Calculated properties

compound  space group  system  theory  remark  result  measured
orthorhombic AgPd2  No. 63  at 8 GPa  DFT-PBEsol  -  density of states within about 0.2 eV of the Fermi level 0.890 states/eV per atom  -
MgZnO2  R-3m  -  HSE06@PBE  -  calculated band gap 4.46 eV  MgZnO2 (alloy, P63mc): band gap = 4.5 eV (film)
ZrSe3  -  free-standing 2D crystal, -0.8% biaxial strain in its plane  DFT-PBEsol  -  energy relative to the unstrained cell 1.354 meV/atom; mean in-plane stress, positive in tension -0.967 N/m  -
3R-MoS2  No. 160  -  PET-OMAD-S+D3(BJ) (machine-learned potential)  -  volume 16.2 Å³/atom  volume = 17.61 Å³/atom (diffraction)
cubic Ga4ZnCdO8  No. 216  -3.6% biaxial strain in the (110) plane  DFT-PBE  -  calculated smallest direct gap 2.042 eV  -
rhombohedral NbBiCs4I12  No. 166  -  DFT-PBEsol  -  calculated band gap 0.38 eV  -
rhombohedral Sb2Te3  No. 166  -2% biaxial strain in the (0001) plane  PBE+D3(BJ)  -  energy relative to the unstrained cell 5.834 meV/atom; mean in-plane stress, positive in tension -1.453 GPa  -
trigonal FeCrTe2  No. 164  -  SevenNet-l3i5 (machine-learned potential)  -  formation energy -0.02 eV/atom  -
rhombohedral AlInZn3O6  No. 160  +2% uniaxial strain along [0001], other dimensions held  DFT-r2SCAN  -  lowest optical phonon at the zone centre (negative if imaginary) 57.05 cm⁻¹  -
WMo3Te8  Imm2  -3.6% biaxial strain in the (001) plane, other dimensions held  rev-vdW-DF2  -  mean distance to the nearest neighbour 2.707 Å; shortest distance from W to its first shell of neighbours 2.712 Å; longest distance from W to its first shell of neighbours 2.728 Å  -
tetragonal NbHfCN  No. 123  -  SCAN  -  density of states within about 0.2 eV of the Fermi level 0.344 states/eV per atom; mean Fermi velocity 8.197 10⁵ m/s  -
rhombohedral FeRu  No. 166  -  DFT-PBE  not the ground state  formation energy 0.17 eV/atom  -
GeSi5N8  Pm  -2% biaxial strain in the (001) plane  DFT-PBEsol  -  lattice constant a 7.525 Å; lattice constant b 2.880 Å; lattice constant c 7.753 Å; density 3.672 g/cm³; mean distance to the nearest neighbour 1.730 Å; shortest distance from Ge to its first shell of neighbours 1.790 Å  -
Ti2NBr  P-6m2  +2% biaxial strain in the (0001) plane  DFT-PBEsol  without LO-TO splitting  highest zone-center phonon frequency 417 cm-1  -
rock-salt SiC  -  -  rev-vdW-DF2  -  density 3.997 g/cm³; mean distance to the nearest neighbour 2.027 Å; lattice constant a 4.054 Å; shortest distance from Si to another atom 2.027 Å  SiC (phase not stated): density = 3.22 g/cm³ (298 K)
hexagonal Mo3WS8  No. 187  -  PBE+D3(BJ)  -  calculated band gap 0.76 eV  -